When Lu1 Mo1 N3 (Ama2) is calculated with DFT-PBEsol (remark: without LO-TO splitting), the top zone-centre optical mode is 907 cm-1. When CaMg2Al2N4 (Cm) is calculated with DFT (r2SCAN) (remark: without LO-TO splitting), the top zone-centre optical mode is 795 cm-1. When Al3 As4 In3 Sb2 (P3m1) ((11-20)-plane biaxial strain: -2%) is calculated with MACE-MPA-0 (machine-learned potential) (remark: without LO-TO splitting), the top zone-centre optical mode is 351 cm-1. In experiments on unstrained LiO (P63/mmc), the highest zone-centre phonon is 790 cm⁻¹ (powder, Raman). We ran DFT-PBEsol on LiO (P42/mnm) (-3% biaxial strain in the (001) plane) (remark: without LO-TO splitting) and found that its top zone-centre optical mode is 879 cm-1. We ran DFT (r2SCAN) on Ca2SnTe3 (Immm) (+2% uniaxial strain along [010], other dimensions held) (remark: without LO-TO splitting) and found that its top zone-centre optical mode is 178 cm-1. When epsilon-Fe ((11-20)-plane biaxial strain: +1.5%, cell clamped out of plane) is calculated with DFT-PBEsol (remark: without LO-TO splitting), the top zone-centre optical mode is 310 cm-1. When Bi2 S4 Sr3 Te2 (R-3m) is calculated with rVV10 (remark: without LO-TO splitting), the top zone-centre optical mode is 260 cm-1. When Al3 As4 Ga1 In2 P2 (Cm) (at 2 gigapascals) is calculated with DFT (r2SCAN) (remark: without LO-TO splitting), the top zone-centre optical mode is 399 cm-1. We ran DFT (r2SCAN) on Al1 Se1 Ti1 (P4/nmm) (remark: without LO-TO splitting) and found that its top zone-centre optical mode is 429 cm-1. When Ru3 Ta1 (P63/mmc) is calculated with hybrid DFT (HSE06) (remark: without LO-TO splitting), the top zone-centre optical mode is 241 cm-1. We ran DFT (r2SCAN) on TiRuNiAl (F-43m) (on the lattice of TiFeNiAl) (remark: without LO-TO splitting) and found that its top zone-centre optical mode is 364 cm-1. When Ir1 Li1 O2 (R-3m) is calculated with hybrid DFT (HSE06) (remark: without LO-TO splitting), the top zone-centre optical mode is 540 cm-1. We ran DFT-PBEsol on B2PSb (R3m) (at 8 GPa) (remark: without LO-TO splitting) and found that its top zone-centre optical mode is 818 cm-1. When CaZr2Ru2 (I4/mmm) is calculated with DFT-PBEsol (remark: without LO-TO splitting), the top zone-centre optical mode is 234 cm-1. When Ag1 In5 S4 Se4 (P-42m) is calculated with DFT-PBEsol (remark: without LO-TO splitting), the top zone-centre optical mode is 310 cm-1. We ran MACE-MPA-0 (machine-learned potential) on Fe3 Ni2 Pt1 (Cmmm) (remark: without LO-TO splitting) and found that its top zone-centre optical mode is 239 cm-1.